Simulation summary

When bulk Sr2SnO4 (Cmce) is measured, the optical gap is 4.6 eV (roughly, at an unstated temperature, by optical absorption). r2SCAN+D3(BJ) gives the (110) surface of Sr2SnO4 (space group Cmce) (5.2 Å film) a calculated bandgap of 2.68 eV. r2SCAN+SOC predicts that the (010) surface of Au2GaTe3 (space group Cc) (6.6 Å film) has a calculated bandgap of 0.00 eV. HSE06+D3(BJ) predicts that a two-dimensional structure of NbSiSe (space group P4/nmm, no. 129) (1-layer) has a calculated bandgap of 0.00 eV. HSE12s+SOC gives a (110) surface slab of Ru4RhAl5 (approx. thickness: 9 Å, orientation: {310} (parent cubic basis), substitution: Ga for outermost Al) a calculated bandgap of 0.00 eV. HSE12s gives the (11-20) surface of BaMgPdAl (space group R3m) (11.2 Å film) a calculated bandgap of 0.00 eV. HSE06+D3(BJ) gives Sn2TaSe6 (space group R-3, no. 148) a calculated bandgap of 0.00 eV. hybrid DFT (HSE06) predicts that ZrPtNi2Pd2 (space group Imm2, no. 44) has a calculated bandgap of 0.00 eV. HSE03+SOC predicts that the (110) face of TaNiAl2 (space group P4/mmm, no. 123) (slab thickness = 6.0 Å) has a calculated bandgap of 0.00 eV. hybrid DFT (HSE06) gives a (100) surface slab of SrAg2GaS4 (approximately 10 Å thick, indexed in the ordered unit cell, with Te on the outermost S sites) a calculated bandgap of 0.00 eV. Experiment gives PdPS (Pbcn) a band gap of 1.4 eV (single crystal, 300 to 450 K, thermal gap, twice the activation energy, resistivity vs temperature). r2SCAN+rVV10 predicts that PdPS (space group Pbcn) has a calculated bandgap of 1.04 eV. DFT (r2SCAN) predicts that the (11-20) surface of GeHfO3 (space group R3m) (8.6 Å film) has a calculated bandgap of 3.45 eV. HISS gives the (010) surface of Pt5NiGe3 (space group Amm2) (5.8 Å film) a calculated bandgap of 0.00 eV. r2SCANh predicts that K2B4BiPO12 (space group P-1, no. 2) has a calculated bandgap of 3.33 eV. DFT (PBEsol) gives a (110) film of GdPtSi (about 7 Å thick, with Au for the outermost Pt) a calculated bandgap of 0.00 eV. rVV10 predicts that PtIn (space group Pm-3m, no. 221) has a calculated bandgap of 0.00 eV. HISS gives the (100) face of GeSi2 (space group P21/m, no. 11) (H-terminated 11.0 Å slab) a calculated bandgap of 2.15 eV. HSE06+D3 gives a two-dimensional structure of YHBrI (space group P-3m1, no. 164) (1-layer) a calculated bandgap of 4.42 eV. hybrid DFT (HSE06) gives the (11-20) face of Ba2Ag2AsSb (space group P-6m2, no. 187) (slab thickness = 7.0 Å) a calculated bandgap of 0.59 eV. hybrid DFT (HSE06) predicts that the (010) face of Y6C2PS3 (space group C2/m, no. 12) (slab thickness = 11.3 Å) has a calculated bandgap of 0.00 eV. r2SCAN+D3(BJ) predicts that the (100) surface of NbGeAs (space group P4/nmm) (7.1 Å film) has a calculated bandgap of 0.00 eV. hybrid DFT (HSE06) predicts that the (101) face of MgSc2Pd3 (space group P4/mmm, no. 123) (slab thickness = 9.3 Å) has a calculated bandgap of 0.00 eV. hybrid DFT (HSE06) gives In2AlGa2P3S3 (space group Pmm2, no. 25) a calculated bandgap of 2.29 eV. hybrid DFT (HSE06) predicts that the (010) face of ZrNiB4 (space group Cmmm, no. 65) (slab thickness = 9.1 Å) has a calculated bandgap of 0.00 eV. DFT (PBEsol) gives the (110) face of CoPt2 (space group I41/amd, no. 141) (slab thickness = 8.0 Å) a calculated bandgap of 0.00 eV.